Calculated properties

Calculations on Pt4AuNi5 (space group P4/mmm) with r2SCAN (remark: doubtful) yield a formation enthalpy of -0.08 eV/atom. With MS-PBEl, we obtain for InLa₆Se₈ (space group Fm3̄m, no. 225) a formation enthalpy of -1.81 eV/atom. With PBEsol, we obtain for Y4IrS3 (space group Cmmm) an average volume per atom of 21.3 Å3/atom. Calculations on Pd₃Pt₃Y₂ (space group Pmmm, no. 47) (+1% (001) biaxial strain) with r2SCAN yield a maximum distance from Pd to its first-shell neighbors of 2.914 Å and a perpendicular strain ε⊥ along the (001) normal of -1.250 %. With r2SCAN+D3(BJ), we obtain for K2TlPO4 (space group Imm2) (+0.75% biaxial strain in the (001) plane) (remark: doubtful) a directionally averaged hole effective mass (harmonic mean) of 1.491 m_e. Calculations on CaGe₂S₃ (space group I4/mmm, no. 139) (at the lattice parameters of CaSn₂S₃) with r2SCAN yield a computed min. direct gap of 1.035 eV. With HSE06, we obtain for GaPd₅Zr (space group P4/mmm, no. 123) (+2% uniaxial deformation along [001], cell otherwise fixed) a density of states N(E) averaged over approximately EF ± 0.2 eV of 0.147 states/eV per atom, an elastic strain energy of 4.595 meV per atom and a uniaxial stress (tension positive) of 4.351 GPa. With BLYP, we obtain for K2SiH6 (space group Fm-3m) a computed min. direct gap of 2.581 eV. With r2SCAN, we obtain for GaIn₆P₇ (space group R3, no. 146) an aggregate shear-wave velocity VS of 2.815 km/s and an elastic-constant Debye temperature TD of 319.7 K. Calculations on InCoFe (space group I4mm, no. 107) with BEEF-vdW yield a formation enthalpy of 0.14 eV/atom. Calculations on AlNi₂PtSc₄ (space group R3̄m, no. 166) (ε_biax = -1.5% in the (0001) plane, all other strains zero) with PET-OMAD-S (machine-learned potential) yield an elastic strain energy of 6.249 meV per atom and an average in-plane stress (tensile positive) of -4.112 GPa. Calculations on MnLiAs (space group P4/nmm, no. 129) (-1% (100) biaxial strain) with PET-OMat-S (machine-learned potential) yield an average volume per atom of 15.5 Å3/atom. As measured, unstrained MnLiAs (P4/nmm) has a volume of 18.72 Å³/atom (diffraction). With LDA, we obtain for MoZrPtSe₆ (space group P3m1, no. 156) a density of states N(E) averaged over approximately EF ± 0.2 eV of 0.277 states/eV per atom. With PBEsol, we obtain for PdCo₃Fe (space group P1̄, no. 2) (+1.5% uniaxial deformation along [010], cell otherwise fixed) a density of states N(E) averaged over approximately EF ± 0.4 eV of 1.056 states/eV per atom, a spin polarization near the Fermi level of -59.34 %, a maximum spin magnetic moment on a single atom of 2.720 Bohr magnetons, an elastic strain energy of 2.891 meV per atom and a uniaxial stress (tension positive) of 5.118 GPa. Calculations on In₃La₄ (space group R3̄, no. 148) with r2SCAN yield a lowest zone-center optical phonon frequency (negative if imaginary) of -67.14 cm⁻¹. With r2SCAN+D3(BJ), we obtain for UO₂H₂ (space group R3̄m, no. 166) a me* of 3.07 m_e. With PBEsol, we obtain for RhCo₂Fe (space group I4̄m2, no. 119) a density of states N(E) averaged over approximately EF ± 0.2 eV of 1.575 states/eV per atom, a mean Fermi velocity ⟨vF⟩ of 2.276 10⁵ m/s, a spin polarization near the Fermi level of -1.09 %, a maximum spin magnetic moment on a single atom of 2.470 Bohr magnetons, a magnetocrystalline anisotropy energy E_MCA (positive favors an easy axis) of -0.054 meV per atom and a MAE per unit volume (positive for easy-axis anisotropy) of -0.751 MJ/m³. Calculations on AlZrHf₅As₂ (space group Amm2, no. 38) with PET-MAD-S 1.6 (machine-learned potential) yield a formation enthalpy of -0.67 eV/atom. With PET-MAD-S 1.6+D3(BJ) (machine-learned potential), we obtain for C₈H₁₂ (space group C2/c, no. 15) (pressure: 2 GPa) an average volume per atom of 7.0 Å3/atom. Measurements on C8H12 (C2/c) at ambient pressure find a volume of 8.51 Å³/atom (103 K, diffraction). Calculations on NiS₂ (space group P6₃mc, no. 186) (-3.6% [112̄0] uniaxial strain) with r2SCAN+D3(BJ) yield an average volume per atom of 15.9 Å3/atom. As measured, unstrained NiS2 (Pa-3) has a volume of 15.24 Å³/atom (135 K, diffraction). Calculations on ordered Cs₀.₆Na₀.₄Cl₀.₆I₀.₂Br₀.₂ (space group I4̄m2, no. 119) with PBEsol yield an average volume per atom of 40.4 Å3/atom. Calculations on ordered Hf₀.₂₅Zr₀.₇₅Sb₀.₅As₀.₅ (space group P3m1, no. 156) with r2SCAN+SOC (remark: doubtful) yield a density of states N(E) averaged over approximately EF ± 0.2 eV of 0.247 states/eV per atom. With r2SCAN, we obtain for Cs2FeF6 (space group P-3m1) (spins alternating (10-11) planes) (remark: doubtful: it includes the strain energy of another functional's geometry) a ΔE relative to the FM-initialized calculation of -102.6 meV per Fe atom. Calculations on Sn₂NiAg₅ (space group R3m, no. 160) with PBEsol yield a density of states N(E) averaged over approximately EF ± 0.2 eV of 0.356 states/eV per atom.